Calculated properties

LAK gives CCs₂O₃ [P2₁/c] an energy of formation of -1.91 eV/atom. As measured, it has a formation enthalpy of -1139.7 kJ/mol, or -1.9687 eV/atom (298 K).
vdW-DF2 predicts that HgIn₂S₄ thiospinel has an energy of formation of -0.43 eV/atom.
LAK predicts that anti-CdI2-type CTa₂ has an energy of formation of -0.68 eV/atom. Experiment gives it a formation enthalpy of -51 kcal/mol, or -0.737 eV/atom (298 K).
r2SCAN-L gives the Co-Ga compound CoGa₃ [P4₂/mnm] an energy of formation of -0.20 eV/atom. As measured, it has a formation enthalpy of -118 kJ/mol, or -0.305 eV per atom (give or take 0.023, by high-temperature direct synthesis calorimetry).